With HSE06@PBE, we obtain for h-boron nitride [P63/mmc, hexagonal] ((0001) in-plane biaxial strain of -2%) a computed smallest direct gap of 5.031 eV. Experiment gives BN (hexagonal (h-BN), P63/mmc) a smallest direct gap of 6.45 eV (film, doped, 300 K, photocurrent excitation spectroscopy).
Calculations on Mg3GeO4 [Cm, monoclinic] ((010) in-plane biaxial strain of +1.5%) with rev-vdW-DF2 yield a computed smallest direct gap of 2.431 eV.
With DFT-LDA, we obtain for ScGe2SbSe5 [P3m1, trigonal] a computed smallest direct gap of 0.647 eV.
Calculations on Al4S3Se3 [P2/m, monoclinic] (+1.5% [100] uniaxial strain, lateral dimensions fixed) with DFT-LDA yield a computed smallest direct gap of 0.536 eV.
With PBE0@PBE, we obtain for wurtzite magnesium telluride (biaxially strained by +2.4% in the (0001) plane, cell otherwise fixed) a computed smallest direct gap of 3.651 eV. As measured, unstrained MgTe (β, wurtzite, P63mc) has a band gap of 3.49 eV (direct).
Calculations on CdSnO3 (cadmium metastannate) [Pnma, orthorhombic] with DFT (PBE) yield a computed smallest direct gap of 0.966 eV. Measurements on it find a band gap of 3.0 eV (powder).
With PBE0@PBE, we obtain for SiCO4 [C2, monoclinic] (at a pressure of 2.5 GPa) a computed smallest direct gap of 7.815 eV.
With HSE06@PBE, we obtain for MgZn2O3 [P3m1, trigonal] (at a pressure of 12 GPa) a computed smallest direct gap of 3.284 eV. As measured, MgZn2O3 (alloy, P63mc) has a band gap of 3.99 eV (film, optical transmission).